Within r2SCAN, Lu4CuIn3 [P4/mmm] (+2.4% biaxial strain in the (001) plane) is found to have a strain perpendicular to the (001) plane of -3.125 %.

Within PBEsol, La3Au3Bi4 [I-43d] (at 1 GPa) is found to have a calculated minimum direct energy gap of 0.470 eV.

C12H4P2Se2 [P-1] was studied in rVV10, where its calculated Eg equals 0.49 eV.

Within r2SCAN, LiCuHgSiS4 [I-4] is found to have a volume of 19.8 Å³/atom.

In6P4AsSb [P3m1] was studied in PET-MAD-S 1.6 (machine-learned potential), where its formation energy from the elements equals -0.32 eV/atom.

SrAs2Se3S [P1] (P1 order with 54% unlike pairs) was studied in MN15, where its calculated Eg equals 3.22 eV.

Experiment gives unstrained SiC (4H polytype, P63mc) a band gap of 3.26 eV. Within LDA, 36H-SiC (-0.75% biaxial strain in the (0001) plane) is found to have a calculated Eg of 1.75 eV.

Within MACE-MPA-0+D3(BJ) (machine-learned potential), Ba2TiSnO6 [Pmm2] is found to have a volume of 13.7 Å³/atom.

Within PBEsol, Ni3Fe2Co [Cm] is found to have a magnetic moment per atom of 1.43 μB per atom.

Within PBEsol, U4ReOsAl6 [P-3m1] (+1.5% uniaxial strain along [0001]) is found to have a mean strain normal to the load axis of -0.453 %.

CaSc2O4 [Fd-3m] was studied in MACE-MPA-0+D3(BJ) (machine-learned potential), where its formation energy from the elements equals -3.62 eV/atom.

Within vdW-DF2, AlO [Imm2] (-2% biaxial strain in the (010) plane) is found to have a volume of 15.2 Å³/atom.